Simulation summary

| Crystal | Space group | System | Method | Remark | Result | experiment |
|---|---|---|---|---|---|---|
| CdSc2ZrO | #123 | - | r2SCAN | - | density of states within about 0.2 eV of the Fermi level 0.532 states/eV per atom; Drude plasma energy (mean over directions) 3.531 eV; Drude plasma energy (in the basal plane) 3.260 eV; Drude plasma energy (along c) 4.019 eV; resistivity times mean free path, ρλ (mean over directions) 16.22 10⁻¹⁶ Ω m²; resistivity times mean free path, ρλ (in the basal plane) 18.15 10⁻¹⁶ Ω m² | - |
| MgAl2Se4 | #121 | +3% biaxial strain in the (001) plane | r2SCAN+D3(BJ) | without LO-TO splitting | top optical phonon 400 cm⁻¹ | - |
| Cs2Na2CdP2 | #166 | - | optB88-vdW | - | mean electron mass 0.26 electron masses | - |
| Mg2GeO4 | P-3m1 | - | rigid-ion Morse (force field) | - | bulk modulus 108 GPa | Mg2GeO4 (Pnma): bulk modulus = 124.6 GPa (powder, synchrotron XRD in a diamond-anvil cell) |
| Sn4PbSi3 | R3m | on the lattice of Sn4GeSi3 | HSE06 | - | density of states within about 0.2 eV of the Fermi level 0.107 states/eV per atom | - |
| PtCu | #221 | - | PBEsol | - | density of states within about 0.2 eV of the Fermi level 1.275 states/eV per atom; mean Fermi velocity 2.962 10⁵ m/s | - |
| Cs2SF4Cl2 | I4/m | on the lattice of Cs2SeF4Cl2 | HSE06 | - | calculated band gap 3.1 eV | - |
| cubic rhenium trioxide | - | - | r2SCAN+rVV10 | - | density of states within about 0.4 eV of the Fermi level 0.217 states/eV per atom | - |
| TiNi2Ge | P63/mmc | - | LDA | - | calculated band gap 0.0 eV | - |
| Y2Ni2Ga | #71 | - | OFR2 | - | volume 18 Å³ per atom | - |
| AuZnGe | #216 | - | HSE06 | - | volume 19 Å³ per atom | - |
| omega-phase titanium | - | - | AM05 | - | volume 16 Å³ per atom | Ti (P63/mmc): volume = 17.66 Å³/atom (diffraction) |
| Cd2Zn3S3Te2 | #8 | - | mBEEF | - | calculated band gap 1.2 eV | - |
| RbCsAuBi | Ama2 | - | r2SCAN+D3(BJ)-ATM | without LO-TO splitting | top optical phonon 148 cm⁻¹ | - |
| Ta6CN2 | #162 | - | WC | - | density of states within about 0.2 eV of the Fermi level 0.324 states/eV per atom | - |
| CdCo3Ge2 | #191 | - | r2SCAN+rVV10 | doubtful: it includes the strain energy of another functional's geometry | energy of formation 0.0 eV per atom | - |